Simulation summary

FeCu3Co4Mn4Ni4 (space group I4mm, no. 107), external pressure of 2.5 GPa; DFT-PBE; cell length a 5.741 Å; c-axis length 11.07 Å; ρ_calc 8.530 g/cc; mean distance to the closest neighbouring atom 2.436 Å; shortest Co–X distance (X in the first shell) 2.409 Å; longest Co–X distance (X = first-shell neighbor) 2.917 Å
K2Cr4O9 (space group P42/m, no. 84); PBE+U; cell length a 5.780 Å; c-axis length 14.44 Å
BiSb5Te6 (space group P3m1, no. 156), +1% uniaxial deformation along [11-20]; PBE+D3(BJ); cell length a 4.320 Å; c-axis length 23.32 Å; ρ_calc 6.936 g/cc; mean distance to the closest neighbouring atom 3.032 Å; shortest Te–X distance (X in the first shell) 3.008 Å; longest Te–X distance (X = first-shell neighbor) 3.387 Å
CsCu2I3 (space group Cmcm, no. 63); DFT-PBE; cell length a 10.19 Å; b 13.74 Å; c-axis length 6.423 Å; ρ_calc 4.731 g/cc; mean distance to the closest neighbouring atom 2.881 Å [observed: a = 10.548, b = 13.172, c = 6.097 Å (diffraction, on the paper's own axes), density 5.01 g/cm³ (single crystal)]
K3TaNb2O9 (space group P4mm), +1% uniaxial strain along [110]; DFT-PBEsol; cell length a 3.991 Å; c-axis length 12.05 Å; ρ_calc 5.434 g/cc; mean distance to the closest neighbouring atom 2.116 Å; shortest Nb–X distance (X in the first shell) 1.895 Å; longest Nb–X distance (X = first-shell neighbor) 2.120 Å
3R-NbS2 (space group R3m, no. 160); PBE+D3(BJ); cell length a 3.299 Å; c-axis length 17.64 Å; ρ_calc 4.703 g/cc; mean distance to the closest neighbouring atom 2.465 Å; shortest Nb–X distance (X in the first shell) 2.462 Å; longest Nb–X distance (X = first-shell neighbor) 2.469 Å [observed: a = 3.33, c = 17.91 Å (rhombohedral), density 4.4 g/cm³ (rhombohedral, 298 K)]
Rh2O3(II)-type In2O3, ε_biax = -1.5% in the (100) plane; DFT-PBE; cell length a 8.225 Å; b 5.509 Å; c-axis length 5.600 Å; ρ_calc 7.268 g/cc; mean distance to the closest neighbouring atom 2.151 Å; shortest In–X distance (X in the first shell) 2.146 Å [observed: In2O3 (Pbcn): a = 7.929, b = 5.482, c = 5.59 Å (powder, on the paper's own axes); unstrained In2O3 (D5_3, Ia-3): density 7.179 g/cm³]
Nb8CN7 (space group C2/m, no. 12), +1% uniaxial deformation along [100]; DFT-r2SCAN; cell length a 10.44 Å; b 5.953 Å; c-axis length 7.610 Å; ρ_calc 8.232 g/cc; mean distance to the closest neighbouring atom 2.206 Å; shortest Nb–X distance (X in the first shell) 2.201 Å